compound, symmetry, system, functional, remark, ionisation energy [eV], expt.
Cl6IrMgRb(11-20) slab, "P312, no. 149", 6.3 Å thick layer, HSEsol+SOC, -, 7.18, -
Ba2HfS2Se2(0 0 1) slab, "I4/mmm, no. 139", 16.2 Å thick layer, HSE, -, 5.17, -
K2Mg2O7Si2(10-10) slab, "P-31m, no. 162", 13.2 Å thick layer, LDA, -, 4.03, -
P2PdS6, "C2, no. 5", "isolated sheet, 1 layer thick", rev-vdW-DF2, -, 6.30, -
InKO2(11-20) slab, "P6_3/mmc, no. 194", 5.0 Å thick layer, HISS, -, 5.66, -
lanthanum diselenide (LaSe2), "Immm, no. 71", "(1 0 0)-oriented surface, 8.6 Å thick layer", r²SCAN, -, 4.86, -
Br2CdO2Sn2, "C2/m, no. 12", "isolated sheet, 2-layer", rVV10, -, 5.91, -
magnesium fluoride (MgF2), -, "(110) slab, around 10 angstroms thick, outermost fluorine swapped out for hydrogen", LDA, -, 5.86, -
Mg4NiO5(1 0 0) slab, "C2/m, no. 12", 17.1 Å thick layer, HISS, -, 4.46, -
ordered Sb2Se1.5Te1.5, -, isolated sheet, LDA, doubtful, 5.44, -
NaAlI4, I-4, "(100) surface, 10.7 Å film", HISS+SOC, -, 7.36, -
Te2Se, R3m, "sheet, 2 layers", HSE06+D3(BJ), doubtful, 5.96, -
Cd2Zn3S5, Cm, "(010) surface, 3.9 Å film", WC, -, 6.13, -
SSe2Te2Zn5(1 0 0) slab, "I-4m2, no. 119", 6.1 Å thick layer, r2SCAN+D4, -, 5.36, -
Cs2Pd3S4(1 1 0) slab, "Fmmm, no. 69", 5.4 Å thick layer, r²SCAN, -, 3.34, -
AsScTe(1 0 0) slab, "P4/nmm, no. 129", 3.9 Å thick layer, HSE, -, 5.46, -
Br6KNaTe(11-20) slab, "P312, no. 149", 11.0 Å thick layer, LDA, -, 6.07, -
barium chromate (BaCrO4), "Pnma, no. 62", "(1 0 0)-oriented surface, 13.5 Å thick layer", r²SCAN, -, 5.75, -
AgF6V(1 0 0) slab, "C2/m, no. 12", 3.9 Å thick layer, MS1, -, 7.38, -
Cs4O4Rh(1 0 0) slab, "I4/m, no. 87", 12.9 Å thick layer, sX-LDA, not the ground state, 2.50, -
ClO3PbV(0 0 1) slab, "Pnma, no. 62", 3.6 Å thick layer, GGA-PBEsol, -, 7.20, -
AcLaS4, -, "(010) film, about 8 Å thick (on the ordered crystal's own axes), with Lu for the outermost Ac", HISS, -, 5.57, -
Rb2ZrCl4Br2, I4/m, "(101) surface, 11.9 Å film", LDA, -, 6.77, -
Mg3MnO4(1 0 0) slab, "I4/mmm, no. 139", 8.5 Å thick layer, r2SCAN+rVV10, not the ground state, 2.50, -
GaRhSe3, -, "neutral Rh vacancy (V_Rh) in a sheet, 20-atom host supercell", HISS, doubtful, 6.12, -
gallium(II) sulfide (GaS), "Pnnm, no. 58", "(0 0 1)-oriented surface, 10.9 Å thick layer", HISS, -, 6.14, GaS (P63/mmc): ionisation energy 6.5 eV (ultraviolet photoemission in ultrahigh vacuum)
RbKNaSb, F-43m, "(110) surface, 8.6 Å film", MS2, -, 2.23, -
Ga2O6Sr3(1 0 1) slab, "I4/mmm, no. 139", 3.8 Å thick layer, HSE, -, 6.14, -
CdCl4K2(1 0 0) slab, "C2/m, no. 12", 22.9 Å thick layer, GGA-PBEsol, -, 6.04, -
Ga2GeS(1 1 0) slab, "I-42d, no. 122", 7.9 Å thick layer, GGA-PBEsol, -, 4.91, -
La2OS2(0 1 0) slab, "Cmc2_1, no. 36", 15.3 Å thick layer, GGA-PBEsol, -, 4.72, -
Bi2S4Sb4Te5, "Cm, no. 8", "isolated sheet, 2-layer", HSE12+SOC, -, 5.27, -